Crystal	Space group	System	Theory	Average volume per atom [Å³/atom]	measured
CrWN2	Pmm2	-2% uniaxial strain along [010]	DFT-PBEsol	8.9	-
indium(III) nitride	-	-	PET-MAD-S 1.6 (machine-learned potential)	15.5	volume = 15.39 Å³/atom (diffraction)
MnFeCo4Ni2	P3m1	+1% biaxial strain in the (0001) plane	PET-OMat-S (machine-learned potential)	11.1	-
GaN	P63/mmc	-	DFT (LDA)	15.0	GaN (P63mc): volume = 11.52 Å³/atom (diffraction)
Sc5Al3N8	R-3m	-3% uniaxial strain along [1-100]	SevenNet-l3i5+D3(BJ) (machine-learned potential)	9.9	-
InAlGa2N3P	Pm	-	DFT (LDA)	13.9	-
Fe2PtPd	Pmm2	-	DFT-PBEsol	13.3	-
3C-silicon carbide	-	at 2.5 GPa	LAK	10.3	SiC (F-43m) at ambient pressure: volume = 10.35 Å³/atom (diffraction)
Ag3CuCl2Br2	R-3m	at 1 GPa	GFN1-xTB (tight binding)	21.5	-
LiCu2	P6/mmm	-	DFT (LDA)	11.8	-
indium(III) phosphide	-	-	r2SCAN+D4	25.5	volume = 25.03 Å³/atom (diffraction)
BiSbO4	P-4m2	-	MACE-MPA-0 (machine-learned potential)	13.0	BiSbO4 (C2/c): volume = 12.86 Å³/atom (293 K, diffraction)